We ran HSE06+D3 on cubic UO₂ and found that its calculated energy gap is 2.4 eV. In the lab, it shows a band gap of 2.1 eV (fluorite (cubic), single crystal, spectroscopic ellipsometry). When Rb(H₂SeO₃)(HSeO₃) (P2₁2₁2₁, No. 19) (structure from r2SCAN relaxation) is calculated with r2SCANh, the calculated energy gap is 5.4 eV. In the lab, it shows an optical gap of 4.84 eV (single crystal, 293 K, optical absorption edge). When Ba3NiSb2O9 (P63mc) is calculated with r2SCAN+D4, the atomic volume is 14 Å^3/atom. When it is measured, the volume is 14.15 Å³/atom (diffraction). When MnSn2 (I4/mcm) is calculated with r2SCAN, the atomic volume is 22 Å^3/atom. Measurements on MnSn2 (I4/mcm) find a volume of 19.94 Å³/atom (157 K, diffraction).